{"compound": "tetragonal PtRh₂Ir", "space_group": "#139", "method": "PBEsol+DMFT", "computed band-gap energy [eV]": 0.00}
{"compound": "monoclinic CdZnMg₂Te₄", "space_group": "#6", "system": "+2.4% biaxial strain in the (001) plane, other dimensions held", "method": "B1WC", "computed band-gap energy [eV]": 2.12}
{"compound": "rhombohedral ScCsS₂", "space_group": "#160", "method": "HISS", "computed band-gap energy [eV]": 3.21}
{"compound": "cubic BaAsO₃", "space_group": "#225", "method": "HSE06", "computed band-gap energy [eV]": 1.41}
{"compound": "monoclinic Cd₂Pb₂SSe₃", "space_group": "#6", "method": "optPBE-vdW", "computed band-gap energy [eV]": 0.56}
{"compound": "CaAgCdSi2", "space_group": "I-4m2", "method": "HISS", "computed band-gap energy [eV]": 0.00}
{"compound": "Ga2Al3N5", "space_group": "Imm2", "experiment": "Ga2Al3N5 (alloy, P63mc): band gap 5.0 eV (film, 10 K, band-edge photoluminescence peak)", "method": "DD-r²SCANH", "computed band-gap energy [eV]": 4.84}
{"compound": "monoclinic SnF₂ (stannous fluoride)", "space_group": "#12", "method": "HISS", "computed band-gap energy [eV]": 3.42}
{"compound": "orthorhombic Al₂In₃As₂Sb₃", "space_group": "#44", "method": "PBEsol", "remark": "doubtful: the gap is so narrow that the bands may be crossed or inverted", "computed band-gap energy [eV]": 0.08}
{"compound": "ZrTi2NbGe2", "space_group": "P4mm", "method": "HSE06", "computed band-gap energy [eV]": 0.00}
{"compound": "Cs2ZrBr5I", "space_group": "I4mm", "system": "+0.8% biaxial strain in the (100) plane", "method": "HSE06", "computed band-gap energy [eV]": 3.38}
{"compound": "Cs3Br2I", "space_group": "P-3m1", "method": "HSEsol", "computed band-gap energy [eV]": 4.74}